| Compound | Space group | Case | Functional | Result | experimental value |
|---|---|---|---|---|---|
| magnesium boron nitride | P4/mmm | ε_[001] = +2.4%, uniaxial | MS0 | calculated smallest direct gap 1.122 eV | - |
| Mg2CuAlSe4 | I-42m | +3% biaxial strain in (100), no Poisson relaxation | HSE06 | calculated smallest direct gap 2.487 eV; energy relative to the unstrained cell 15.39 meV/atom; mean in-plane stress, positive in tension 3.197 GPa | - |
| RbSnInF6 | P1 | - | HSE06 | calculated smallest direct gap 5.234 eV | - |
| SrB2SiS6 | P1 | constrained to the BaB2SiS6 lattice | HSE06 | calculated smallest direct gap 3.985 eV | - |
| silica | P2_1/c | biaxial ε∥ = -0.75%, (100) plane | DD-r2SCANH | calculated smallest direct gap 10.58 eV | unstrained SiO2 (P42/mnm): optical gap 8.75 eV (single crystal, 290 K, optical absorption threshold) |
| Mg2Zn4Se3Te3 | P3m1 | - | HSE06 | calculated smallest direct gap 1.596 eV | - |
| ordered SrS0.25Se0.75 | P4/mmm | - | HSEsol | calculated smallest direct gap 3.034 eV | - |
| zirconium germanate | I4_1/a | biaxial ε∥ = +1.6%, (100) plane | LAK | calculated smallest direct gap 4.922 eV | - |
| silicon carbide | I2_12_12_1 | - | vdW-DF2 | calculated smallest direct gap 0.179 eV | SiC (3C, F-43m): smallest direct gap 6.0 eV (298 K) |
| LiSr2CuAs2 | P-6m2 | - | HLE17 | calculated smallest direct gap 0.886 eV | - |
| Ba2MgTe2Cl2 | I4/mmm | - | DD-RSH-CAM | calculated smallest direct gap 3.239 eV | - |
| HgBe3S3Se | R3m | - | HSE06 | calculated smallest direct gap 2.305 eV | - |
| NaLiAgSb | F-43m | - | HSE06 | calculated smallest direct gap 0.696 eV | - |
| KZrF5 | Immm | -1% biaxial strain in the (001) plane | DD-r2SCANH | calculated smallest direct gap 12.81 eV | - |
| B2NP | I-42d | at p = 3 GPa | GFN1-xTB (tight binding) | calculated smallest direct gap 2.902 eV | - |
| ordered Ga0.25Sc0.25Al0.5N | Cm | - | r2SCAN+rVV10 | calculated smallest direct gap 2.542 eV | - |